First-principles data

BaZn2Sb2 (Pnma)
functional: HSE06 hybrid DFT
theoretical max. energy gap near EF: 0.336 eV
theoretical occupied-unoccupied gap: 0.336 eV

Bi4Sb2Se4Te5 (P1, #1), P-for-Sb substitution (P_Sb) (next to 4 Se and 2 Te), substitution level 1/4
functional: HSE12
theoretical max. energy gap near EF: 0.818 eV
theoretical occupied-unoccupied gap: 0.818 eV

CaSnO3 (P21/c), neutral Sn interstitial, 40-atom cell
functional: HSE06 hybrid DFT
remark: doubtful
theoretical max. energy gap near EF: 1.692 eV
experiment: undoped CaSnO3 (orthorhombic perovskite): band gap = 4.4 eV

AgAlO8Se2 (C2/m, #12), Zn-for-Al substitution (Zn_Al), substitution level 1/4
functional: DD-RSH-CAM
remark: doubtful: the run may have ended in a false, metastable or unconverged electronic or spin state
theoretical max. energy gap near EF: 4.004 eV
theoretical occupied-unoccupied gap: 0.000 eV
highest spin moment of any atom: 0.342 μB

Cd5MgS9Se3Zn6 (Cm, #8), two widely spaced dopants
functional: HSE06 hybrid DFT
theoretical max. energy gap near EF: 1.795 eV
theoretical occupied-unoccupied gap: 1.795 eV

Br3NbSe (P2/c, #13)
functional: r2SCAN+D3(BJ)
theoretical max. energy gap near EF: 0.975 eV
theoretical occupied-unoccupied gap: 0.975 eV

SrSc2O4 (Cmcm)
functional: HSE06 hybrid DFT
theoretical max. energy gap near EF: 4.490 eV
theoretical occupied-unoccupied gap: 4.490 eV

zirconium sulfide (ZrS3) (P21/m, #11), Y-for-Zr substitution (Y_Zr), substitution level 1/8
functional: HSE06+D3(BJ)
theoretical max. energy gap near EF: 1.414 eV
theoretical occupied-unoccupied gap: 0.260 eV
total spin moment ms of the cell: 1 μB
highest spin moment of any atom: 0.087 μB
experiment: undoped ZrS3 (P21/m): band gap = 2.0 eV (roughly, at an unstated temperature)

BiCs4Cu2Sb (Amm2, #38), Hg-for-Cu substitution (Hg_Cu), substitution level 1/8
functional: HSE06 hybrid DFT
remark: doubtful: the cells may be in different spin or electronic states, so their differences needn't come from the stated change
theoretical max. energy gap near EF: 1.014 eV
theoretical occupied-unoccupied gap: 0.000 eV

Fe2O7P2 (C2/m, #12), Ge-for-P substitution (Ge_P), substitution level 1/6
functional: DFT (PBEsol)
remark: doubtful: the cells may differ in a second way, such as a distortion that only some of them made, so their differences needn't come from the stated change
theoretical max. energy gap near EF: 0.292 eV
theoretical occupied-unoccupied gap: 0.000 eV

Cd2Zn4S3Se3 (P3m1), Te substituting for S (site 1 of 3), 1 in 12
functional: HSE06 hybrid DFT
theoretical max. energy gap near EF: 1.748 eV
theoretical occupied-unoccupied gap: 1.748 eV

Al7PSb6 (I-4m2, #119), Zn-for-Al substitution (Zn_Al) (site 1 of 4), substitution level 1/14
functional: HSE06 hybrid DFT
theoretical max. energy gap near EF: 1.040 eV
theoretical occupied-unoccupied gap: 0.000 eV

NiSe2O5 (C2/c), neutral O vacancy (site 1 of 3), 32-atom cell
functional: HSE06 hybrid DFT
theoretical max. energy gap near EF: 2.995 eV
theoretical occupied-unoccupied gap: 2.995 eV
total spin moment ms of the cell: 0.000 μB
highest spin moment of any atom: 1.772 μB

gallium aluminum phosphide (GaAl2P3) (P3m1, #156), Ge-for-Ga substitution (Ge_Ga) (site 2 of 2), substitution level 1/8
functional: HSE06 hybrid DFT
remark: doubtful
theoretical max. energy gap near EF: 1.248 eV
total spin moment ms of the cell: 0.500 μB
highest spin moment of any atom: 0.077 μB

tetragonal P2Zn3, Au-for-Zn substitution (Au_Zn) (site 2 of 3), substitution level 1/24
functional: GAM
theoretical max. energy gap near EF: 0.574 eV
theoretical occupied-unoccupied gap: 0.000 eV
experiment: undoped P2Zn3 (tetragonal, P42/nmc): band gap = 1.5 eV (direct)

sodium silver chloride (NaAg2Cl3) (I4/mmm, #139), I-for-Cl substitution (I_Cl) (next to 5 Ag and 1 Na), substitution level 1/15
functional: DD-RSH-CAM
theoretical max. energy gap near EF: 4.106 eV
theoretical occupied-unoccupied gap: 4.106 eV